DFT results

crystal  symmetry  functional  remark  result  experiment
wurtzite zinc(II) selenide  P63mc  r²SCAN  -  D_calc 5.266 g/cm^3; mean distance to the closest neighbouring atom 2.453 Å; cell parameter a 4.000 Å; c 6.571 Å; avg. distance from Zn to its 4 NNs 2.454 Å  density 5.266 g/cm³ (wurtzite), a = 4.003, c = 6.54 Å (single crystal)
HfSn3Zr4P2  Fmmm  r²SCAN  -  D_calc 6.544 g/cm^3; mean distance to the closest neighbouring atom 2.654 Å; cell parameter a 9.584 Å; b 9.846 Å; c 10.34 Å; ⟨dNN⟩ (P site, 6-fold coordination) 2.482 Å  -
orthorhombic Ca6Ni2PdIn3  Cmmm  r²SCAN  -  D_calc 4.633 g/cm^3; mean distance to the closest neighbouring atom 3.070 Å; cell parameter a 4.978 Å; b 14.91 Å; c 7.810 Å; avg. distance from Pd to its 8 NNs 3.018 Å  -
hexagonal MoWN2  P-6m2  r²SCAN  -  D_calc 10.95 g/cm^3; mean distance to the closest neighbouring atom 2.040 Å; cell parameter a 3.533 Å; c 4.316 Å; ⟨dNN⟩ (Mo site, 5-fold coordination) 2.087 Å  -
tetragonal Sr2Au2SSeF2  P4mm  r²SCAN  -  D_calc 7.715 g/cm^3; mean distance to the closest neighbouring atom 2.613 Å; cell parameter a 4.102 Å; c 9.189 Å; ⟨dNN⟩ (Au site, 8-fold coordination) 2.833 Å  -
tetragonal Y2SbAs  P4/mmm  r²SCAN  -  D_calc 5.678 g/cm^3; mean distance to the closest neighbouring atom 3.013 Å; avg. distance from Sb to its 6 NNs 3.014 Å; avg. distance from As to its 6 NNs 3.014 Å  -
monoclinic NiSc2S4  C2/m  rVV10  not the ground state  D_calc 3.361 g/cm^3; mean distance to the closest neighbouring atom 2.484 Å; cell parameter a 6.382 Å; b 3.687 Å; c 11.82 Å; conventional unit cell angle β 100.4 deg  -
orthorhombic Mg5S2Se3  Imm2  r²SCAN  -  D_calc 2.831 g/cm^3; mean distance to the closest neighbouring atom 2.492 Å; cell parameter a 4.124 Å; b 20.63 Å; c 5.828 Å; ⟨dNN⟩ (Mg site, 4-fold coordination) 2.526 Å  -